We ran HSE06@PBE on rhombohedral SbIn3O6 in R3, rhombohedral and found that its calculated electronic band gap is 2.2 eV.
When columbite CaNb2O6 (+1.5% biaxial strain in (001), no Poisson relaxation) is calculated with LDA (remark: doubtful), the hole effective mass (harmonic mean over directions) is 2.362 m₀.
When orthorhombic TiMo2Si6 in C222, orthorhombic is calculated with PET-MAD-S 1.6 (machine-learned potential), the mean atomic volume is 13 A^3/atom.
We ran PBE on tetragonal InNaO in P4/mmm, tetragonal and found that its enthalpy of formation is -0.9 eV/atom.
We ran PBEsol on ScIn2AlO6 in R3 (at 10 GPa) and found that its mean atomic volume is 11 A^3/atom.
When Li2TaNbO6 in C2 (+1% uniaxial strain along [010]) is calculated with MS2, the hole effective mass (harmonic mean over directions) is 1.570 m₀.
We ran r2SCAN on orthorhombic Ni3Ag3Sn2 in Pmm2, orthorhombic and found that its mean atomic volume is 16 A^3/atom.
When cubic ZrO2 in Fm-3m, cubic (external pressure of 1.5 GPa) is calculated with rigid-ion Morse (force field) (remark: without LO-TO splitting), the ω_max(Γ) is 719 cm⁻¹. When ZrO2 (monoclinic, P21/c) at ambient pressure is measured, the highest zone-centre phonon is 753 cm⁻¹ (powder, Raman spectroscopy).
When tetragonal BaSrTi2O6 in P4/mmm, tetragonal (+3% shear, axes [110] and [001]) is calculated with vdW-DF-cx (remark: doubtful: the result may have an error that comes from the set-up or the analysis), the electron band mass is 0.57 m₀.
We ran PBE on orthorhombic CrAuAg in Cmcm, orthorhombic and found that its mean atomic volume is 17 A^3/atom.
When Li3NbS4 in P-43m (+1.5% biaxial strain in the (001) plane) is calculated with optB88-vdW, the mean atomic volume is 28 A^3/atom.
When monoclinic TaMo3CN in Cm, monoclinic is calculated with PBEsol, the mean atomic volume is 12 A^3/atom.
When monoclinic Ga8P7As in Cm, monoclinic (lattice parameters set to In8P7As values) is calculated with r2SCAN, the mean nearest-neighbour distance is 2.555 Å and the average Ga-site bond length (4 nearest neighbors) is 2.568 Å.
We ran PBEsol+D3(BJ) on β-Ge3N4 in P63/m, hexagonal (remark: doubtful: it includes the strain energy of another functional's geometry) and found that its enthalpy of formation is -0.3 eV/atom. In experiments on Ge3N4 (phase not stated), the formation enthalpy is -15.1 kcal/mol, or -0.0935 eV/atom (298 K).
When ThPtPb in P-62m is calculated with r²SCAN+rVV10, the mean atomic volume is 24 A^3/atom.
We ran r2SCAN on tetragonal Si2CGe in P-4m2, tetragonal (under uniaxial strain of +2% in the [110] direction) and found that its strain energy per atom is 3.632 meV/atom and its applied uniaxial stress (σ > 0 for tension) is 4.029 GPa.
We ran r2SCAN on Ge-III and found that its calculated direct gap E_g,dir is 0.730 eV.
When rhombohedral Ga4NPSb2 in R3m, rhombohedral is calculated with PET-OMat-S (machine-learned potential), the C44 is 25.79 GPa and the ν_VRH is 0.405.
We ran PBEsol on L10 FePd in P4/mmm, tetragonal and found that its magnetization M is 1.7 μB per atom. As measured, FePd (alloy, Fm-3m) has a saturation moment per atom of 1.685 μB (magnetic induction).
We ran GW (G0W0 from PBE) on trigonal Be2AsI in P3m1, trigonal and found that its calculated electronic band gap is 2.2 eV.
We ran PBE on orthorhombic SbNbTe4 in Cmmm, orthorhombic and found that its enthalpy of formation is -0.1 eV/atom.
We ran PBEsol on trigonal In2GaSb3 in P3m1, trigonal (under uniaxial strain of -2% in the [0001] direction) and found that its N(E) within ~0.2 eV of E_F is 0.037 states/eV per atom, its strain energy per atom is 3.118 meV/atom and its applied uniaxial stress (σ > 0 for tension) is -1.466 GPa.
We ran PBEsol on cubic AuGa2 in Fm-3m, cubic and found that its N(E) within ~0.2 eV of E_F is 0.304 states/eV per atom, its average Fermi velocity is 11.29 10⁵ m/s and its T_m is 689.0 K. In the lab, it shows a melting point of 765 K.
When hexagonal InAlTe3 in P63/mmc, hexagonal is calculated with RPBE, the calculated electronic band gap is 0.0 eV.
When In2Si2O7 in C2/m (+1% biaxial strain in the (001) plane) is calculated with CHGNet 0.3.0 (machine-learned potential), the mean atomic volume is 12 A^3/atom. As measured, unstrained In2Si2O7 (C2/m) has a volume of 11.89 Å³/atom (300 K, diffraction).
We ran PET-OMat-S (machine-learned potential) on Sc2Ni2SnTe in R3m (remark: without LO-TO splitting) and found that its ω_max(Γ) is 245 cm⁻¹.
We ran LAK on 2H-SiC in P63mc (started as wurtzite) (remark: doubtful: it includes the strain energy of another functional's geometry) and found that its E − E(Pmma) is -918.1 meV/atom.
We ran PBE on Ga3InP4 in Cm and found that its mean atomic volume is 22 A^3/atom.
When cubic Fe in Im-3m, cubic (+1.6% (001) biaxial strain) is calculated with PBEsol, the magnetization M is 2.1 μB per atom. Experimentally, unstrained Fe (bcc, Im-3m) has a saturation moment per atom of 2.2 μB.
We ran PBE on M'-YTaO4 (-0.8% (001) biaxial strain) and found that its maximum distance from O to its first-shell neighbors is 1.995 Å and its lattice strain perpendicular to the (001) planes is 0.527 %.
When orthorhombic NaLiFe2F6 in Amm2, orthorhombic is calculated with SevenNet-l3i5 (machine-learned potential) (remark: doubtful: it relaxed to a cell whose proportions differ from the given one's by over 8%), the mean atomic volume is 12 A^3/atom.
We ran r²SCAN+rVV10 on rhombohedral Fe2Co4InAl in R-3m, rhombohedral and found that its magnetization M is 1.3 μB per atom.